Computed values

Crystal  Space group  System  Method  Remark  Result  observed
FePt3  P63/mmc  -  HSE  -  DOS within ~0.4 eV of E<sub>F</sub> 0.366 states/eV per atom; largest atomic spin magnetic moment 3.813 μB  FePt3 (Pm-3m): ordered moment = 3.3 μB (for Fe, neutron diffraction)
Ca<sub>5</sub>Ag  C2/m  neutral interstitial Ag, 36-atom host supercell  GGA-PBEsol  -  DOS within ~0.4 eV of E<sub>F</sub> 1.055 states/eV per atom  -
BaFeCoP2  I-4m2  neutral Ba vacancy, 25-atom cell  r²SCAN  -  DOS within ~0.4 eV of E<sub>F</sub> 0.381 states/eV per atom  -
Ni<sub>4</sub>AgAl<sub>5</sub>  P4/mmm  neutral antisite Ni on the Ag sublattice, 40-atom host supercell  r2SCAN+rVV10  -  DOS within ~0.4 eV of E<sub>F</sub> 0.363 states/eV per atom  -
ordered W<sub>0.8</sub>Mo<sub>0.2</sub>C  P-6m2  substitutional Nb impurity at the W site (site 1 of 2), substituted fraction x = 1/16  HSEsol  -  DOS within ~0.4 eV of E<sub>F</sub> 0.143 states/eV per atom  -
UNiSn  F-43m  substitutional Zn impurity at the Ni site, substituted fraction x = 1/8  r²SCAN  doubtful: the cells may be in different spin or electronic states, so their differences needn't come from the stated change  DOS within ~0.4 eV of E<sub>F</sub> 1.028 states/eV per atom  -
HfZrCN  P4mm  -  GGA-PBEsol  -  DOS within ~0.4 eV of E<sub>F</sub> 0.237 states/eV per atom  -
NbMnIrAl  F-43m  Ga substituting for Al, 12.5% Ga  M11-L  doubtful: the average over energy may be far from the value at the Fermi level itself, and can even change the other way  DOS within ~0.4 eV of E<sub>F</sub> 0.103 states/eV per atom  -
Mn<sub>2</sub>CoNi<sub>5</sub>  P4/mmm  neutral Mn vacancy (next to 4 Co and 8 Ni), 32-atom host supercell  GGA-PBEsol  -  DOS within ~0.4 eV of E<sub>F</sub> 1.322 states/eV per atom; electron spin polarization in an energy window around E<sub>F</sub> 4.22 %; net spin magnetic moment per cell 35.32 μB; largest atomic spin magnetic moment 3.054 μB  -
Ta<sub>4</sub>Al<sub>2</sub>CN  P-3m1  -  HSE  -  DOS within ~0.4 eV of E<sub>F</sub> 0.238 states/eV per atom  -
ZrTa<sub>2</sub>N  P4/nmm  -  GGA-PBEsol  -  DOS within ~0.4 eV of E<sub>F</sub> 0.632 states/eV per atom  -
La<sub>2</sub>Pd<sub>4</sub>GeAs<sub>3</sub>  P-4m2  neutral Pd vacancy (site 3 of 3), 30-atom host supercell  GGA-PBEsol  -  DOS within ~0.4 eV of E<sub>F</sub> 0.467 states/eV per atom  -
ScNi<sub>2</sub>Ge<sub>3</sub>  Fmmm  substitutional Co impurity at the Ni site (5-fold site), substituted fraction x = 1/8  DFT-LDA  -  DOS within ~0.4 eV of E<sub>F</sub> 0.549 states/eV per atom  -
Ti<sub>3</sub>Mo<sub>4</sub>RuN<sub>8</sub>  Cm  neutral N vacancy (site 6 of 8), 32-atom host supercell  GGA-PBEsol  -  DOS within ~0.4 eV of E<sub>F</sub> 0.357 states/eV per atom  -
WMoPtAl9  P312  Sn substituting for Al (site 4 of 4), 1 in 27  r²SCAN  -  DOS within ~0.4 eV of E<sub>F</sub> 0.404 states/eV per atom  -
Ni<sub>2</sub>Cu<sub>3</sub>Al<sub>3</sub>  P-62m  neutral Cu vacancy, 24-atom host supercell  r2SCAN+rVV10  -  DOS within ~0.4 eV of E<sub>F</sub> 0.326 states/eV per atom  -
Ca<sub>3</sub>GaO  Pm-3m  -  HSE  -  DOS within ~0.4 eV of E<sub>F</sub> 0.414 states/eV per atom  -
ordered Si<sub>0.5</sub>Sn<sub>0.5</sub>  I-4m2  -  HSE  -  DOS within ~0.4 eV of E<sub>F</sub> 0.034 states/eV per atom  -
HfTiNi<sub>2</sub>Cu<sub>2</sub>In<sub>2</sub>  P-4m2  substitutional Tl impurity at the In site (site 1 of 2), substituted fraction x = 1/8  GGA-PBEsol  -  DOS within ~0.4 eV of E<sub>F</sub> 0.479 states/eV per atom  -
SrAu<sub>2</sub>Zn<sub>2</sub>  Cmme  -  WC  -  DOS within ~0.4 eV of E<sub>F</sub> 0.415 states/eV per atom  -
Nb<sub>7</sub>Pt  R-3m  substitutional Pd impurity at the Pt site, substituted fraction x = 1/4  HSE  -  DOS within ~0.4 eV of E<sub>F</sub> 0.615 states/eV per atom  -
Co<sub>2</sub>ZrSi<sub>2</sub>  I4/mmm  substitutional Cu impurity at the Si site, substituted fraction x = 1/10  GGA-PBEsol  -  DOS within ~0.4 eV of E<sub>F</sub> 0.615 states/eV per atom  -
La<sub>10</sub>Sn<sub>4</sub>O<sub>3</sub>  I4/mmm  -  optB88-vdW  -  DOS within ~0.4 eV of E<sub>F</sub> 0.895 states/eV per atom  -
Sc<sub>5</sub>Se<sub>4</sub>  I4/m  substitutional Br impurity at the Se site, substituted fraction x = 1/12  r²SCAN  -  DOS within ~0.4 eV of E<sub>F</sub> 0.814 states/eV per atom  -